Calculated properties

Task: estimate the HSE06@PBE result for GaInPAs in R3m, no. 160 (+1% (0001) biaxial strain) (remark: doubtful: a single step from semilocal orbitals may not be sound here).
Answer: calculated E_g 0.47 eV

Task: estimate the LAK result for C₃Si₅ in Pm, no. 6 (remark: doubtful: it includes the strain energy of another functional's geometry).
Answer: E_form 0.21 eV per atom

Task: estimate the DFT-PBEsol result for HfTiO4 in P21212 (+3% shear strain between [100] and [010]).
Answer: strain energy per atom 3.573 meV/atom and τ 3.431 GPa

Q: What does PET-OMAD-S (machine-learned potential) give for IrO₂ (iridium dioxide) in P4₂/mnm, no. 136?
A: The volume is 10.5 Å³/atom.
In experiments on it, the volume is 10.68 Å³/atom (diffraction).

Task: estimate the DFT-PBEsol result for NiSbS (nickel antimony sulfide) in P2₁3, no. 198 (+2.4% (001) biaxial strain).
Answer: volume 17.3 Å³/atom
Experiment gives unstrained NiSbS (P213) a volume of 16.95 Å³/atom (diffraction).

Task: estimate the HSE06@PBE result for BiSbAs2O8 in Pm.
Answer: calculated direct band gap 4.397 eV

Task: estimate the PET-OMat-S (machine-learned potential) result for NiTi₄P in P4/mcc, no. 124 (+1.5% (100) biaxial strain).
Answer: strain energy per atom 3.836 meV/atom and average in-plane stress (tensile positive) 2.764 GPa

Task: estimate the PBE0@PBE result for HfGeO4 in P-421m (+1.2% biaxial strain in the (001) plane).
Answer: calculated E_g 4.97 eV